Simulation summary

According to PET-OMat-S (machine-learned potential), SrNiCu2 in R3m (remark: without LO-TO splitting) has a highest optical phonon frequency at Γ of 247 cm^-1.
According to DFT-PBEsol, Sc4As3S in Cmmm (+2% biaxial strain in the (001) plane) (remark: without LO-TO splitting) has a highest optical phonon frequency at Γ of 276 cm^-1.
According to HISS, γ-TiCu in P4/nmm, no. 129 (remark: without LO-TO splitting) has a highest optical phonon frequency at Γ of 331 cm^-1.
According to PET-MAD-S 1.6 (machine-learned potential), K6Cu2IBr3 in C2, no. 5 (remark: without LO-TO splitting) has a highest optical phonon frequency at Γ of 133 cm^-1.
According to DFT-r2SCAN, NbRhSi in F-43m, no. 216 (remark: without LO-TO splitting) has a highest optical phonon frequency at Γ of 291 cm^-1.
At the SevenNet-l3i5 (machine-learned potential) level, MgFePt2 in P4/mmm (+1% biaxial strain in the (001) plane, other dimensions held) (remark: doubtful: it relaxed to a cell whose proportions differ from the given one's by over 8%; without LO-TO splitting) shows a highest optical phonon frequency at Γ of 329 cm^-1.
At the DFT-PBEsol level, NiSn in Pm-3m, no. 221 (remark: without LO-TO splitting) shows a highest optical phonon frequency at Γ of 130 cm^-1.
According to MACE-MPA-0 (machine-learned potential), TiO2 in I4/mmm, no. 139 (remark: without LO-TO splitting) has a highest optical phonon frequency at Γ of 1005 cm^-1. As measured, TiO2 (rutile, P42/mnm) has a highest zone-centre phonon of 826 cm⁻¹ (Raman).
At the DFT-r2SCAN level, Ti2RhPtSi2 in P-6m2, no. 187 (remark: without LO-TO splitting) shows a highest optical phonon frequency at Γ of 350 cm^-1.
According to DFT-r2SCAN, W2MoGeC4 in P3m1, no. 156 ((11-20) plane strained biaxially by +1%, remaining dimensions unchanged) (remark: without LO-TO splitting) has a highest optical phonon frequency at Γ of 701 cm^-1.
At the PET-OMat-S (machine-learned potential) level, Ta2RhPd in P4/mmm, no. 123 (remark: without LO-TO splitting) shows a highest optical phonon frequency at Γ of 181 cm^-1.
At the DFT-r2SCAN level, PbHg3ZnTe5 in R3m (remark: without LO-TO splitting) shows a highest optical phonon frequency at Γ of 168 cm^-1.